DFT results

* Zn₈Ge [I4/mmm]: PET-MAD-S 1.6 (machine-learned potential) volume 14.9 Å³ per atom
* W₂TiS₂Se₄ [P3m1], uniaxial strain ∥ [112̄0]: -2.4%: r2SCAN+D3(BJ) volume 20.2 Å³ per atom
* Pt₆Al₈Si [R3̄]: PBEsol+SOC volume 15.7 Å³ per atom
* C₇H₅N [Pc]: rVV10 volume 10.2 Å³ per atom; vs experiment: volume 10.72 Å³/atom (135 K, diffraction)
* L12 CoNi3 [Pm-3m]: HSE06 volume 11.1 Å³ per atom
* RbPH [P1]: HSE06 volume 29.2 Å³ per atom
* WTi₂Ge₃ [Amm2]: r2SCAN volume 15.7 Å³ per atom
* La2Li3AlSn4 [P-4m2]: PET-OMat-S (machine-learned potential) volume 23.5 Å³ per atom
* Sr4Pd8Bi3Sb [Fmm2], +3% biaxial strain in the (010) plane: HSE06 volume 25.5 Å³ per atom
* Hf2Sn2S5Se3 [Pm]: r2SCAN+D3(BJ) volume 24.1 Å³ per atom
* RuPd₃Ge₄ [Pm], biaxially strained by +3% in the (001) plane: PBEsol volume 15.8 Å³ per atom
* TmCd₃ [Pm3̄m]: SevenNet-l3i5 (machine-learned potential) volume 23.6 Å³ per atom; vs experiment: TmCd3 (Cmcm): volume 22.60 Å³/atom (diffraction)
* ZrTaHf₆ [Amm2]: OFR2 volume 21.3 Å³ per atom
* BaIrPb [P4/nmm], external pressure of 4 GPa: r2SCAN volume 27.2 Å³ per atom
* Fe₄PtPd [F4̄3m], parallel spin alignment: mBEEF volume 12.8 Å³ per atom
* Ba₃SrZn₃F₁₄ [P31m]: r2SCAN volume 14.9 Å³ per atom